Within PET-MAD-S 1.6 (machine-learned potential), MgCdZn3Se5 (Imm2, no. 44) is found to have a shear modulus (Hill average) of 23.59 GPa, a Young's modulus (Hill average) of 61.95 GPa, a Poisson's ratio (Hill average) of 0.313, a longitudinal speed of sound in a polycrystal of 4.196 km/s, a transverse speed of sound in a polycrystal of 2.190 km/s and an elastic Debye temperature of 250.9 K.
In the lab, AlSb (F-43m) shows a volume of 28.86 Å³/atom (diffraction). Within rSCAN, AlSb (F-43m) is found to have a volume of 30 Å³ per atom.
Within BLYP, MnTiF6 (R-3) (on the lattice of MnNiF6) is found to have a largest spin moment on one atom of 4.444 μB.
Cu2ZnSiO4 (C2/m, no. 12) was studied in PBEsol, where its mean electron effective mass equals 0.52 electron masses.
Ag3SO4F (P-43m, no. 215) (ε_[110] = -2%, uniaxial) was studied in PBEsol (remark: without LO-TO splitting), where its highest zone-center phonon frequency equals 1033 cm⁻¹.
KC4N3 (P-1, no. 2) was studied in r2SCAN, where its volume equals 18 Å³ per atom.
Within HSE06, Ti3MoSi2 (Fmm2, no. 42) (under uniaxial strain of +2% in the [010] direction, other dimensions fixed) is found to have a computed band gap of 0.0 eV.
Hf2InAl (I-4m2, no. 119) was studied in MACE-MPA-0 (machine-learned potential), where its elastic constant C44 equals 54.72 GPa and its Poisson's ratio (Hill average) equals 0.316.
Within HSE06+D3(BJ), InGaS2 (R3m, no. 160) (biaxial ε∥ = -2%, (0001) plane) is found to have a computed smallest direct gap of 2.459 eV.
Experiment gives Sc2Si2O7 (thortveitite, C2/m) at ambient pressure a refractive index of 1.809 (single crystal, at 589 nm, greatest principal value). thortveitite (Sc2Si2O7) (C2/m, no. 12) (external pressure of 3 GPa) was studied in HSE06+BSE, where its binding energy of the lowest direct exciton equals 1.150 eV, its energy of the lowest bright exciton equals 5.922 eV and its refractive index at 589 nm with excitons equals 1.878.
Within r2SCAN, V3WSi2C2 (P3m1) (on the lattice of V3WAl2C2) is found to have a computed band gap of 0.0 eV.
Within PET-OMAD-S (machine-learned potential), In2AlN3 (P3m1) is found to have a mean lattice thermal conductivity at 300 K of 52.41 W/(m K), a lattice thermal conductivity across the c axis at 300 K of 57.70 W/(m K), a lattice thermal conductivity along the c axis at 300 K of 41.83 W/(m K) and a mean lattice thermal conductivity at 300 K with a single isotope of each element of 52.75 W/(m K).
SrYAgSe3 (Cmcm, no. 63) was studied in r²SCAN+D3(BJ), where its volume equals 25 Å³ per atom.
Within HSE06+D3(BJ), Sn2PtS4Se2 (C2/m, no. 12) (+1% biaxial strain in (100), no Poisson relaxation) is found to have a computed smallest direct gap of 1.922 eV.
Mg2CdZnO4 (P3m1, no. 156) was studied in PBEsol, where its computed band gap equals 0.9 eV.
Within r²SCAN+D4+SOC, Cu2ZnSiS2Te2 (C2) (-1.5% biaxial strain in the (001) plane) is found to have a computed smallest direct gap of 1.107 eV.
Within revTPSS, Ag2CdPbO4 (I-42m, no. 121) is found to have a computed band gap of 0.0 eV.
Within rSCAN, Ir2ZnGe (Fm-3m) is found to have a formation energy of -0.2 eV per atom.
LiAlTe2 (I-42d) was studied in LDA, where its volume equals 29 Å³ per atom.
BaAg2Si2 (I4/mmm, no. 139) (biaxial ε∥ = -2%, (110) plane) was studied in optB88-vdW, where its volume equals 22 Å³ per atom.
Ba2RuAlO6 (Fm-3m, no. 225) (applied [110]–[001] shear of +1.5%) was studied in v2-sregTM (remark: not the ground state), where its computed band gap equals 0.2 eV.
Experiment gives CuAlS2 (chalcopyrite, I-42d) a refractive index of 2.4. CuAlS2 (P63/mmc, no. 194) was studied in r²SCAN+D3(BJ)-ATM, where its lowest optical phonon at the zone centre (negative if imaginary) equals 22.80 cm⁻¹, its mean electronic relative permittivity equals 6.315 and its long-wavelength refractive index (mean over directions) equals 2.513.
Within r²SCAN+D3(BJ)-ATM, V2CuS4 (Imm2, no. 44) (external pressure of 10 GPa) is found to have a volume of 15 Å³ per atom.
Within PBEsol, KBaSc2O6 (P4/mmm, no. 123) is found to have a bulk modulus of 113 GPa.
LaPdZn2Si (Imm2, no. 44) was studied in HSE06, where its computed band gap equals 0.0 eV.
Zr3AgAl3Si2 (P-62m) was studied in HSE12s+SOC, where its density of states within about 0.2 eV of the Fermi level equals 0.463 states/eV per atom.
Within HSE06+BSE, RbMgTlF4 (I4mm, no. 107) (biaxial ε∥ = +2.4%, (001) plane) is found to have a binding energy of the lowest direct exciton of 1.045 eV, an energy of the lowest bright exciton of 4.477 eV and a refractive index at 589 nm with excitons of 1.791.
Measurements on SrCl2 (cubic, Fm-3m) find a formation enthalpy of -828.9 kJ/mol (298 K). SrCl2 (Pnma, no. 62) was studied in HSE06, where its formation energy equals -2.7 eV per atom.
Within PBEsol, MoV2 (Fd-3m, no. 227) (remark: without LO-TO splitting) is found to have a highest zone-center phonon frequency of 452 cm⁻¹.
SrTe (P63/mmc, no. 194) (external pressure of 1.5 GPa) was studied in r2SCAN, where its volume equals 37 Å³ per atom.
Measurements on HgTe (zinc blende, F-43m) find a highest zone-centre phonon of 116 cm⁻¹ (film, 1.5 K, resonant Raman scattering). HgTe (P42/mnm, no. 136) was studied in SevenNet-0 (machine-learned potential) (remark: without LO-TO splitting), where its highest zone-center phonon frequency equals 127 cm⁻¹.
In the lab, unstrained MnPd (P4/mmm) shows a volume of 14.84 Å³/atom (diffraction). Within PBEsol, L10 MnPd (P4/mmm, no. 123) (ε_[110] = -2.25%, uniaxial) is found to have a volume of 14 Å³ per atom.